DFT results

calcite-type aluminium orthoborate (space group R-3c) / HSE / computed E_gap: 8.0 eV
Na5Cu2Ni3O10 (space group C2/m) / r2SCAN+U / computed E_gap: 0.7 eV
KAgBi2Te4 (space group R-3m) / HSE / computed E_gap: 1.2 eV
beta-mercury tetraborate / HSE / computed E_gap: 3.6 eV
BaCu2Se2 (space group I4/mmm) / HSE / computed E_gap: 1.2 eV; vs experiment: BaCu2Se2 (Pnma): optical gap = 1.8 eV (roughly, at room temperature, by optical transmission and diffuse reflectance, on a polycrystal)
Sr4Fe4O11 (space group Pmm2) / r²SCAN / computed E_gap: 0.9 eV
NaLi2AsS4 (space group Pmn21) / r²SCAN / computed E_gap: 2.5 eV
BaH2 (space group P4/nmm) / r2SCAN+rVV10 / computed E_gap: 2.9 eV